DFT results

With PBEsol, we obtain for SrAl$_2$C$_2$ in #164 an electron effective mass of 0.34 m0.
Calculations on MgZr2Cu in P4mm with PBEsol yield a lowest zone-center optical phonon frequency (negative if imaginary) of 115.8 cm⁻¹, a basal-plane ρ$_e$-ph at 300 K of 31.62 uOhm cm, a c-axis electron-phonon resistivity at 300 K of 33.59 uOhm cm, an electron-phonon coupling parameter of 0.434 and a 300 K electron mean free path of 5.570 nm.
Calculations on MnS in #119 with r2SCAN+SOC yield a maximum local spin moment of 4.146 μ_B and a maximum absolute local orbital moment of 0.002 μ_B. In the lab, MnS (α, Fm-3m) shows an ordered moment of 5 μB (for Mn, 4.2 K).
With PBEsol, we obtain for Mo$_3$HfCN$_3$ in #99 a mean density of states in a window of roughly ±0.2 eV centred on E$_F$ of 0.565 states/eV per atom.
Calculations on Cd$_3$HgSTe$_3$ in #156 (-1.5% axial strain along [11-20] at fixed cross-section) with PBEsol yield a lowest zone-center optical phonon frequency (negative if imaginary) of 18.66 cm⁻¹.
With vdW-DF-cx, we obtain for Mo$_4$Pt$_3$Rh in #35 (remark: doubtful: it includes the strain energy of another functional's geometry) a formation energy of -0.3 eV atom⁻¹.
With PBEsol, we obtain for HgRhNiIn in #216 (remark: without LO-TO splitting) a highest Γ-point phonon frequency of 183 cm⁻¹.
Calculations on Li$_4$IClBr$_2$ in #82 with HSE06 yield a computed smallest valence-to-conduction band gap at the same k-point of 5.699 eV.
With HSE06, we obtain for SrIrSi in #129 (remark: without LO-TO splitting) a highest Γ-point phonon frequency of 393 cm⁻¹.
Calculations on Hf$_2$Ta$_2$Al$_3$ in #191 with LDA yield a cell volume per atom of 17 Å^3/atom.
Calculations on Mo2GeSi3 in P4/mmm with optB88-vdW yield a mean density of states in a window of roughly ±0.4 eV centred on E$_F$ of 0.148 states/eV per atom.
With rMGGAC, we obtain for BaTaNbO$_6$ in #8 (remark: doubtful) a harmonic average of the effective mass of holes over crystal directions of 1.433 m0.
With HISS, we obtain for NiGe in P4/nmm (-3% biaxial strain in the (110) plane) a computed E$_{gap}$ of 0.0 eV.
Calculations on ordered Si$_{2.25}$Ge$_{0.75}$N$_4$ in #1 with PBEsol yield a formation energy of -1.0 eV atom⁻¹.
Calculations on Cu$_3$Ga in #221 with PBEsol+D3(BJ) yield a computed E$_{gap}$ of 0.0 eV.
With PBEsol, we obtain for Ca$_4$AsS$_2$Cl in #139 a bulk elastic modulus of 51 GPa.
Calculations on Sn$_2$CuIn in #123 with OFR2 yield a cell volume per atom of 22 Å^3/atom.
Calculations on Ta4Nb4NiPd3 in I4mm (at 6 GPa) with AM05 yield a computed E$_{gap}$ of 0.0 eV.
Calculations on CdGa$_2$GeO$_6$ in #164 with SevenNet-l3i5+D3(BJ) (machine-learned potential) yield a G$_{VRH}$ of 36.17 GPa, a Young's modulus (Voigt–Reuss–Hill average) of 94.61 GPa, a C11 of 209.1 GPa, a C12 of 112.7 GPa, a C13 of 41.78 GPa and a C33 of 72.26 GPa.
With optB88-vdW, we obtain for BaCuP in P63/mmc a mean density of states in a window of roughly ±0.2 eV centred on E$_F$ of 0.112 states/eV per atom.
Calculations on AlSb in #136 with r2SCAN yield a cell volume per atom of 31 Å^3/atom. Experimentally, AlSb (F-43m) has a volume of 28.86 Å³/atom (diffraction).
With PBEsol, we obtain for Rb$_2$LiIrI$_5$Br in #8 a highest zone-center phonon frequency of the computed cell of 283.1 cm⁻¹ and a Rb$_2$LiIrBr$_6$–Rb$_2$LiIrI$_6$ mixing energy (P-3m1 endmembers as reference) of 1.511 meV per atom.
With PET-OMat-S (machine-learned potential), we obtain for Rb$_2$PdH$_2$ in #139 a cell volume per atom of 24 Å^3/atom.
Calculations on SrRhGe$_3$ in #107 with SevenNet-0 (machine-learned potential) yield a formation energy of -0.6 eV atom⁻¹.